Task: estimate the r2SCAN+D3(BJ) result for CuInSe2 in Pm (pressurized to 0.5 GPa) (remark: without LO-TO splitting).
Answer: top optical phonon 226 cm-1
In experiments on CuInSe2 (I-42d) at ambient pressure, the highest zone-centre phonon is 212 cm⁻¹ (unpolarised far-infrared reflectivity).

Task: estimate the r2SCAN result for Ag2CuAsSe4 in I-4 (remark: without LO-TO splitting).
Answer: top optical phonon 244 cm-1

Task: estimate the PBEsol result for GaAl3N3As in Cm (pressurized to 6 GPa) (remark: without LO-TO splitting).
Answer: top optical phonon 663 cm-1

Q: What does r2SCAN give for Ta5Si in R-3m (remark: doubtful: the cells may differ in a second way, such as a distortion that only some of them made, so their differences needn't come from the stated change; without LO-TO splitting)?
A: The top optical phonon is 488 cm-1.